Within r2SCAN, PtCu3 in R-3m is found to have a ΔEf of -0.07 eV/atom. Measurements on PtCu3 (Pm-3m) find a formation enthalpy of -43.19 kJ/mol (powder, direct synthesis calorimetry).
Within SevenNet-0 (machine-learned potential), Co₄CuAg in P4/nmm, no. 129 (superlattice with a 2 + 2 repeat) (remark: doubtful: it relaxed to a cell whose proportions differ from the given one's by over 8%) is found to have a ΔEf of 0.13 eV/atom.
NiAu2Zn in P4/mmm was studied in PET-OMat-S (machine-learned potential), where its ΔEf equals -0.14 eV/atom.
Within r2SCAN, Mg₂Ag₂AsP in P4mm, no. 99 (superlattice with a 1 + 1 repeat) is found to have a ΔEf of -0.34 eV/atom.
Within LAK, Yb₂PdPtSb₂ in P4̄m2, no. 115 (superlattice with a 1 + 1 repeat) is found to have a ΔEf of -1.02 eV/atom.
Within LDA, CsKRbAu₃As₂ in R3m, no. 160 (superlattice with a 1 + 1 repeat) (remark: doubtful: it includes the strain energy of another functional's geometry) is found to have a ΔEf of -0.45 eV/atom.
Cs₂Cd₂PBi in P4mm, no. 99 was studied in PET-OMat-S (machine-learned potential), where its ΔEf equals -0.30 eV/atom.
Within r²SCAN+SOC, Ti6TeS in C2/m (2 + 2 superlattice) is found to have a ΔEf of -0.63 eV/atom.
YLuNi₄Sb₂ in P3̄m1, no. 164 (superlattice with a 2 + 2 repeat) was studied in PET-OMat-S (machine-learned potential), where its ΔEf equals -0.59 eV/atom.
Nb₂CrIr in P4/mmm, no. 123 was studied in RPA@r²SCAN, where its ΔEf equals -0.24 eV/atom.
Nb2Ta2Co6AgIr in R3m (1 + 1 superlattice) was studied in MACE-MPA-0 (machine-learned potential), where its ΔEf equals -0.07 eV/atom.
SrCaAg₂AsP in P3m1, no. 156 (superlattice with a 1 + 1 repeat) was studied in LDA (remark: doubtful: this method may have relaxed the cell to another structure than the given one), where its ΔEf equals -0.85 eV/atom.
Au₃GaTe₂Se₂ in Fmm2, no. 42 (superlattice with a 1 + 1 repeat) was studied in r2SCAN, where its ΔEf equals -0.13 eV/atom.
Within r2SCAN, Ca2Pd2Ga in Fdd2 is found to have a ΔEf of -0.79 eV/atom.
Within LDA, cubic barium stannate (remark: doubtful: it includes the strain energy of another functional's geometry) is found to have a ΔEf of -2.54 eV/atom.
Within PBEsol, CaLaTeSe in P4mm (2 + 2 superlattice) is found to have a ΔEf of -1.77 eV/atom.
BaGe₂ (barium digermanide) in P3̄m1, no. 164 was studied in PBEsol, where its ΔEf equals -0.56 eV/atom.
Ru₂BiSb in Pmc2₁, no. 26 (superlattice with a 1 + 1 repeat) was studied in TM (remark: doubtful: it includes the strain energy of another functional's geometry), where its ΔEf equals 0.06 eV/atom.
Within SG4, ZrTiGaC in Pm, no. 6 (superlattice with a 1 + 1 repeat) (remark: doubtful: it includes the strain energy of another functional's geometry) is found to have a ΔEf of -0.78 eV/atom.
Within PBEsol, Rb₂AlGaS₄ in Pm, no. 6 (superlattice with a 2 + 2 repeat) is found to have a ΔEf of -1.16 eV/atom.
CrMnP2 in Pmn21 was studied in r2SCAN (remark: doubtful: it includes the strain energy of another functional's geometry), where its ΔEf equals -0.49 eV/atom.
Ir₂Co₂SiGe in P4mm, no. 99 (superlattice with a 1 + 1 repeat) was studied in PET-OMat-S (machine-learned potential), where its ΔEf equals -0.24 eV/atom.
Within WC, BaLa₂Co in R3m, no. 160 (remark: doubtful: it includes the strain energy of another functional's geometry) is found to have a ΔEf of 0.03 eV/atom.
Within LDA, NbMoRu2Co2 in P-6m2 (1 + 1 superlattice) is found to have a ΔEf of -0.17 eV/atom.
Within PBEsol, MoWIrPt₅ in Amm2, no. 38 (superlattice with a 1 + 1 repeat) is found to have a ΔEf of -0.24 eV/atom.
Within MACE-MPA-0 (machine-learned potential), Ru₂Ge in Pnma, no. 62 is found to have a ΔEf of -0.09 eV/atom.
Within r²SCAN+SOC, IrGe in Pnma, no. 62 is found to have a ΔEf of -0.31 eV/atom. In the lab, it shows a formation enthalpy of -66.21 kJ/mol (direct synthesis calorimetry).
Within SevenNet-0 (machine-learned potential), La2C2N4BrCl in P-1 (2 + 2 superlattice) is found to have a ΔEf of -1.29 eV/atom.
Within PBEsol, CaCe₃Se₂S₂ in Cmmm, no. 65 (superlattice with a 1 + 1 repeat) is found to have a ΔEf of -1.92 eV/atom.
Within PET-OMat-S (machine-learned potential), ZrTa₂N in P4/nmm, no. 129 is found to have a ΔEf of -0.88 eV/atom.
Rh3Pt in I4/mmm was studied in HSE06 (remark: doubtful: it includes the strain energy of another functional's geometry), where its ΔEf equals -0.01 eV/atom.
Within LDA, VMoGe₄ in Cmme, no. 67 (superlattice with a 2 + 2 repeat) is found to have a ΔEf of -0.24 eV/atom.